DFT results

PBEsol predicts that rock-salt lanthanum monosulfide in Fm-3m (-2.4% biaxial strain parallel to (001)) (remark: doubtful) has a ρ(300 K) of 12.8 uOhm cm. Measurements on unstrained LaS (NaCl type, Fm-3m) find a resistivity of 30 μΩ cm. r2SCAN predicts that bcc zirconium has an average volume per atom of 22.9 A^3/atom. Experimentally, it has a volume of 23.72 Å³/atom (diffraction). r2SCAN gives C15 NaAu2 a ρ(300 K) of 11.0 uOhm cm. PET-OMat-S (machine-learned potential) gives perovskite potassium magnesium trifluoride in Pm-3m an average volume per atom of 13.3 A^3/atom. As measured, it has a volume of 12.70 Å³/atom (diffraction). PBEsol predicts that trigonal MgCdBeS3 in P3m1 has a directionally averaged long-wavelength refractive index of 2.276 and a signed birefringence (nε − nω) of 0.013. PBEsol predicts that tetragonal LuBi2O4Cl in P4/mmm (remark: without LO-TO splitting) has a highest phonon wavenumber at q = 0 (without LO–TO splitting) of 543 cm^-1. SCAN gives L12 TiRh3 a theoretical band gap Eg of 0.00 eV. In experiments on it, the band gap is 0 eV (a metal, no gap). EAM (force field) predicts that bcc sodium (applied [110]–[001] shear of +4.5%) has a strain energy of 1.399 meV atom⁻¹ and a shear stress σs of 0.254 GPa. LDA predicts that orthorhombic B2AlN3 in Imm2 has an average volume per atom of 7.1 A^3/atom. PET-OMat-S (machine-learned potential) gives fluorite-type strontium chloride (+2% biaxial strain parallel to (001)) a strain energy of 5.284 meV atom⁻¹ and an average in-plane stress (tensile positive) of 1.418 GPa. PBEsol gives trigonal ScYAlN3 in P3m1 a theoretical band gap Eg of 0.22 eV. PBE0 predicts that antifluorite sodium telluride has a theoretical band gap Eg of 3.54 eV. PBEsol predicts that trigonal InAuPdGe in P3m1 has an electronic DOS in a window of about ±0.2 eV centered on the Fermi energy of 0.404 states/eV per atom, a mean Fermi speed of 8.347 10⁵ m/s, a polycrystalline shear modulus in the Voigt-Reuss-Hill approximation of 12.92 GPa, a Hill Young's modulus EH of 37.27 GPa, an elastic tensor component C11 of 110.0 GPa and an elastic tensor component C12 of 103.6 GPa. AM05 gives trigonal AlBN2 in P3m1 (-2.4% biaxial strain parallel to (10-10)) an average volume per atom of 8.0 A^3/atom. PBEsol gives hexagonal TiMoZrC in P6_3mc a density of 6.892 g/cc, a mean nearest-neighbour distance of 2.324 angstrom, an a of 3.017 angstrom, a c-axis lattice parameter of 15.11 angstrom and a Zr-site bond length averaged over the 12 nearest neighbours of 3.078 angstrom. PET-OMAD-S (machine-learned potential) predicts that orthorhombic ZrHf2C3 in Immm has a bulk elastic modulus of 224 GPa. PET-OMAD-S (machine-learned potential) predicts that γ-MoC in P-6m2 (at 2.5 GPa) has a polycrystalline shear modulus in the Voigt-Reuss-Hill approximation of 216.8 GPa, a Hill Young's modulus EH of 534.7 GPa, an elastic tensor component C11 of 575.0 GPa, an elastic tensor component C12 of 175.6 GPa, an elastic tensor component C13 of 189.0 GPa and an elastic tensor component C33 of 780.0 GPa. PBEsol predicts that defect chalcopyrite HgAl2Te4 has a polycrystalline shear modulus in the Voigt-Reuss-Hill approximation of 17.39 GPa, a Hill Young's modulus EH of 43.81 GPa, an elastic tensor component C11 of 44.88 GPa, an elastic tensor component C12 of 19.41 GPa and an elastic tensor component C13 of 25.02 GPa. PBEsol predicts that ε-tantalum mononitride in P-62m (under an applied pressure of 6 GPa) has a volume change of -1.744 %. PBEsol predicts that sphalerite-type cadmium telluride has an average volume per atom of 34.2 A^3/atom. Experiment gives CdTe (F-43m) a volume of 34.01 Å³/atom (diffraction). PBEsol predicts that zinc-blende SiGe in F-43m (-1.5% biaxial strain in the (001) plane) has a polycrystalline shear modulus in the Voigt-Reuss-Hill approximation of 58.09 GPa, a Hill Young's modulus EH of 142.9 GPa, a strain energy of 4.690 meV atom⁻¹, an average in-plane stress (tensile positive) of -2.353 GPa and a νH of 0.230. optB88-vdW predicts that HfTi2N3 in I4/mmm has an electronic DOS in a window of about ±0.2 eV centered on the Fermi energy of 0.362 states/eV per atom. LDA gives tetragonal Al2BAs3 in I-4m2 (-1% biaxial strain parallel to (110)) a strain energy of 1.867 meV atom⁻¹ and an average in-plane stress (tensile positive) of -1.535 GPa. LDA (VWN) gives 3R-cuprous aluminate a theoretical Eg^dir of 2.567 eV. PBEsol gives rhombohedral Al4C3 in R-3m (+1% biaxial strain in the (0001) plane, other dimensions held) a lowest optical phonon frequency at Γ (imaginary shown as negative) of 168.5 cm^-1, a one-third of the trace of the high-frequency dielectric tensor of 8.203 and a directionally averaged long-wavelength refractive index of 2.864. When unstrained Al4C3 (hexagonal, R-3m) is measured, the refractive index is 2.7 (at 589 nm). rev-vdW-DF2 predicts that hexagonal boron nitride (BN) in P-6m2 (under biaxial strain of +3% in the (0001) plane, other dimensions fixed) has a strain energy of 49.58 meV atom⁻¹ and an average in-plane stress (tensile positive) of 27.98 GPa. PBE+D3(BJ) gives face-centered cubic elemental silver (under an applied pressure of 15 GPa) an electronic DOS in a window of about ±0.2 eV centered on the Fermi energy of 0.246 states/eV per atom, a mean Fermi speed of 14.71 10⁵ m/s, a direction-averaged Drude plasma frequency of 9.604 eV and a mean ρ0 × λ over crystal directions of 7.923 10⁻¹⁶ Ω m². Experimentally, Ag (Fm-3m) at ambient pressure has a plasma energy of 9 eV (approximate, Drude plasma energy). revTPSS gives rhombohedral AlHfCN in R3m a theoretical band gap Eg of 0.00 eV. LAK gives rhombohedral perovskite potassium niobium oxide (-1.5% biaxial strain parallel to (0001)) a CBM effective mass of 0.99 m₀. WC predicts that TaWMoRh in F-43m (remark: doubtful: it includes the strain energy of another functional's geometry) has a heat of formation of -0.04 eV per atom. PBE gives face-centered cubic aluminum (+2% strain applied along the [001] axis) an average volume per atom of 16.6 A^3/atom. In the lab, unstrained Al (Fm-3m) shows a volume of 16.41 Å³/atom (diffraction). PBEsol gives tetragonal sodium hydrogen difluoride (NaHF2) in I4/mcm a bulk elastic modulus of 39 GPa.